Simulation summary

hexagonal BaMgOS [No. 186]; PBEsol+U+D4; static ε_r: 9.6
CsK3AuCl3 [Pm-3m], -1.5% biaxial strain in the (111) plane; PBEsol; lowest q = 0 optical phonon frequency ν_opt (minus sign if imaginary): 22.57 cm⁻¹; mean clamped-ion dielectric constant: 2.761; zero-frequency electronic refractive index (directional average): 1.662; birefringence (n_e − n_o): 0.003
orthorhombic K2O [No. 62]; PBEsol; V/N: 19.7 Å3/atom; vs measured: K2O (Fm-3m): volume = 22.22 Å³/atom (diffraction)
chalcopyrite AgGaSe2; HSE06 (remark: doubtful: it includes the strain energy of another functional's geometry); ΔH_f: -0.58 eV/atom; vs measured: formation enthalpy = -239.4 kJ/mol (298 K, EMF)
Al2In2NAsSb2 [Fmm2]; PBEsol (remark: without LO-TO splitting); top zone-centre optical mode: 616 cm⁻¹
orthorhombic BaCdCu2O4 [No. 65]; PBEsol+DMFT; max. long-lived d moment (PM state): 0.822 Bohr magnetons; max. d-shell μ_inst: 0.932 Bohr magnetons
L10 AuCu, ε_[001] = -0.8%, uniaxial; HSE06; theoretical band gap: 0.00 eV
In3AlN4 [P-43m], +2% biaxial strain in the (001) plane; r2SCAN+rVV10; E_strain: 5.538 meV per atom; mean in-plane stress (negative in compression): 3.145 GPa
orthorhombic CNNbZr [No. 51]; r2SCAN+rVV10 (remark: doubtful: it includes the strain energy of another functional's geometry); ΔH_f: -1.28 eV/atom
In3GaPAs3 [P3m1]; PET-OMat-S (machine-learned potential); lowest q = 0 optical phonon frequency ν_opt (minus sign if imaginary): 36.41 cm⁻¹
trigonal N4V3W [No. 156]; HISS+SOC; mean density of states in a window of roughly ±0.2 eV centred on E_F: 0.264 states/eV per atom
BaCdSe2 [P63/mmc]; PBEsol; conduction-band effective mass: 0.14 m_e
orthorhombic Al4As4InP [No. 44]; r2SCAN; ΔH_f: -0.59 eV/atom
tetragonal Au4HfMn [No. 123], at a pressure of 16 GPa; vdW-DF; magnetic moment: 0.65 μB/atom
orthorhombic Al4InP3Se3 [No. 25], at the lattice parameters of Al4GaP3Se3; PBEsol (remark: doubtful); mean clamped-ion dielectric constant: 7.756; zero-frequency electronic refractive index (directional average): 2.785
tetragonal AuP2Y [No. 119], at the lattice parameters of YNiP2; r2SCAN; ρλ figure of merit for basal-plane transport: 21.42 10⁻¹⁶ Ω m²; (ρλ)_c: 29.79 10⁻¹⁶ Ω m²
trigonal MoSSe3V [No. 156], at the lattice parameters of TaMoSSe3; rVV10 (remark: without LO-TO splitting); top zone-centre optical mode: 392 cm⁻¹
rhombohedral Cd6Se7Zn [No. 160]; Stillinger-Weber (force field) (remark: without LO-TO splitting); top zone-centre optical mode: 308 cm⁻¹
tetragonal BrINa4O [No. 107]; PBEsol; ΔH_f: -1.43 eV/atom
tetragonal Ga3LuZn [No. 107]; PBEsol; ΔH_f: -0.32 eV/atom
hexagonal SiSn [No. 186], (0001) biaxial strain, ε = -1%; PBEsol; E_strain: 2.493 meV per atom; mean in-plane stress (negative in compression): -1.507 GPa
half-Heusler BiHfRh; r2SCAN; theoretical minimum direct band gap: 0.495 eV
orthorhombic HfNi2Sc3 [No. 42]; HSEsol; lowest q = 0 optical phonon frequency ν_opt (minus sign if imaginary): 82.57 cm⁻¹
orthorhombic Al9NbWZr [No. 42]; HSE06; ΔH_f: -0.41 eV/atom